First-principles data

Q: What does SevenNet-0 (machine-learned potential) give for MoSi (space group P2$_1$3, no. 198)?
A: The V/N is 14.6 Å3/atom.

Task: estimate the DFT-PBEsol result for ScAlO3 (space group I4/mcm) (on the lattice of YAlO3).
Answer: calculated lowest direct band-gap energy E$_{dir}$ 2.421 eV

Task: estimate the SCAN result for SnPbSeTe (space group P4/mmm, no. 123) ((001) biaxial strain, ε = +1.5%).
Answer: V/N 31.7 Å3/atom

Q: What does MACE-MPA-0+D3(BJ) (machine-learned potential) give for In$_2$PAs (space group Ama2, no. 40)?
A: The Hill-averaged shear modulus G$_H$ is 24.34 GPa, the polycrystalline Young's modulus (Hill) is 64.98 GPa, the max. Γ phonon freq. (computed cell) is 325.7 cm^-1 and the relative energy vs. I$\bar{4}$2d ordering is 6.673 meV per atom.

Q: What does DFT (LDA) give for Sn$_3$ZrC$_4$ (space group P$\bar{4}$3m, no. 215) ([001] axis strained by +1.5%, remaining dimensions unchanged) (remark: doubtful: it includes the strain energy of another functional's geometry)?
A: The strain energy is 6.455 meV per atom.

Task: estimate the PET-MAD-S 1.6 (machine-learned potential) result for TiSnPb$_2$O$_6$ (space group Pmm2, no. 25).
Answer: V/N 13.2 Å3/atom

Q: What does DFT-PBEsol give for ZnCoO$_2$ (space group Cm, no. 8) ((001) biaxial strain, ε = -1%)?
A: The largest local spin magnetic moment μ$_{spin}$ is 2.499 Bohr magnetons, the strain energy is 0.843 meV per atom and the avg. in-plane stress (+ = tension) is -1.249 GPa.

Task: estimate the DFT-PBE result for Pt$_3$TiSi$_3$Ge (space group Pm, no. 6) (+2% uniaxial deformation along [010]).
Answer: V/N 16.1 Å3/atom

Task: estimate the DFT-PBEsol result for TiGeSi$_2$O$_8$ (space group P3m1, no. 156) (at 10 GPa).
Answer: V/N 18.3 Å3/atom

Task: estimate the DFT-r2SCAN result for FeTi$_2$Hf (space group P4/mmm, no. 123).
Answer: D(E) averaged from about 0.2 eV below to about 0.2 eV above E$_F$ 0.903 states/eV per atom and ⟨v$_F$⟩ 3.306 10⁵ m/s

Q: What does DFT-HSE06 give for BiCuOCl$_2$ (space group Cmcm, no. 63)?
A: The calculated lowest direct band-gap energy E$_{dir}$ is 1.581 eV.

Q: What does DFT-r2SCAN give for V$_3$Ti$_5$Si$_8$ (space group Cmmm, no. 65)?
A: The a-axis lattice constant is 8.458 Å, the b is 14.96 Å, the unit-cell edge length c is 3.495 Å, the D$_{calc}$ is 4.632 g/cm^3, the average nearest-neighbor distance is 2.537 Å and the shortest Si nearest-neighbour distance is 2.507 Å.

Task: estimate the r²SCAN+D3(BJ) result for Ga$_2$In$_4$PAs$_5$ (space group C2, no. 5) (remark: doubtful: it includes the strain energy of another functional's geometry).
Answer: formation energy -0.38 eV per atom

Q: What does DFT-HSE06 give for Ga$_5$P$_2$As$_2$Sb (space group Imm2, no. 44)?
A: The calculated lowest direct band-gap energy E$_{dir}$ is 1.327 eV.

Q: What does revTPSS give for Ge3As4 (space group P-43m)?
A: The bulk modulus B$_0$ is 53 GPa.

Q: What does DFT-PBEsol give for RuCo3 (space group R-3m) (-2% biaxial strain in the (0001) plane)?
A: The D(E) averaged from about 0.2 eV below to about 0.2 eV above E$_F$ is 1.323 states/eV per atom, the ⟨v$_F$⟩ is 3.137 10⁵ m/s, the spin polarisation near the Fermi level is -33.00 %, the largest local spin magnetic moment μ$_{spin}$ is 1.589 Bohr magnetons, the strain energy is 17.52 meV per atom and the avg. in-plane stress (+ = tension) is -13.01 GPa.

Task: estimate the DFT-PBEsol result for ZnMg$_2$O$_3$ (space group P$\bar{3}$m1, no. 164).
Answer: lowest ω$_{opt}$(Γ) (< 0 if imaginary) 142.7 cm^-1

Task: estimate the WC result for NbTaC$_2$ (space group P4/mmm, no. 123) (+1.5% uniaxial deformation along [110]).
Answer: V/N 11.2 Å3/atom

Task: estimate the DFT-PBE result for CoNiGeSi (space group P21).
Answer: a-axis lattice constant 4.576 Å, b 4.555 Å, unit-cell edge length c 4.585 Å, D$_{calc}$ 7.588 g/cm^3, average nearest-neighbor distance 2.369 Å and conventional unit cell angle β 90.54 degrees

Q: What does PBE+U give for VBiNi$_2$O$_6$ (space group Cmcm, no. 63)?
A: The a-axis lattice constant is 7.929 Å, the b is 12.40 Å and the unit-cell edge length c is 5.487 Å.

Task: estimate the DFT-PBEsol result for YNbO4 (space group Cmmm) (at 1.5 GPa).
Answer: lowest ω$_{opt}$(Γ) (< 0 if imaginary) -171.2 cm^-1

Q: What does DFT (LDA) give for AlSc$_4$N$_5$ (space group R$\bar{3}$m, no. 166) ((0001) biaxial strain, ε = +2%)?
A: The V/N is 10.6 Å3/atom.

Q: What does DFT-r2SCAN give for TaGe2 (space group I4/mmm) (at 3 GPa)?
A: The V/N is 15.8 Å3/atom.
Experiment gives TaGe2 (P6222) at ambient pressure a volume of 15.79 Å³/atom (diffraction).

Q: What does SCAN give for HfSiC2 (space group R3m)?
A: The calculated band gap is 1.56 eV.

Task: estimate the LAK result for Sn$_3$TiO$_8$ (space group I$\bar{4}$2m, no. 121).
Answer: V/N 11.2 Å3/atom

Task: estimate the DFT-PBEsol result for a 2D sheet of Tl$_2$PbGeTe$_2$ (uniaxial strain ε$_{xx}$ = -1.2%, x ∥ shortest lattice vector).
Answer: average nearest-neighbor distance 2.782 Å, thickness between the outermost atoms 9.224 Å, shortest Tl nearest-neighbour distance 2.653 Å, largest Tl–ligand distance in the first coordination shell 2.903 Å and transverse in-plane strain ε$_{trans}$ 0.344 %

Q: What does EAM (force field) give for WTi (space group Pm$\bar{3}$m, no. 221) ((001) biaxial strain, ε = -0.5%) (remark: without LO-TO splitting)?
A: The highest phonon wavenumber at q = 0 (without LO–TO splitting) is 256 cm^-1.

Task: estimate the DFT-PBEsol result for AlCu$_3$ (space group Pmmn, no. 59) ((010) biaxial strain, ε = -0.5%).
Answer: D(E) averaged from about 0.2 eV below to about 0.2 eV above E$_F$ 0.329 states/eV per atom

Q: What does PET-MAD-S 1.6 (machine-learned potential) give for Ga$_2$S$_2$Se (space group Imm2, no. 44) ((100) biaxial strain, ε = +2.4%) (remark: without LO-TO splitting)?
A: The highest phonon wavenumber at q = 0 (without LO–TO splitting) is 327 cm^-1.

Q: What does HSE06+D3(BJ) give for beta-VAg$_3$O$_4$?
A: The calculated band gap is 2.02 eV.

Task: estimate the MACE-MPA-0 (machine-learned potential) result for RbLiTe2 (space group P63/mmc).
Answer: V/N 39.3 Å3/atom

Task: estimate the DFT (LDA) result for MgPb$_2$SeTe$_2$ (space group P3m1, no. 156) (at 3 GPa).
Answer: stiffness matrix element C44 47.51 GPa, Hill-averaged Poisson ratio 0.307, isotropic aggregate V$_P$ 3.623 km/s, polycrystalline transverse sound velocity 1.913 km/s and Debye temperature derived from elastic moduli 212.3 K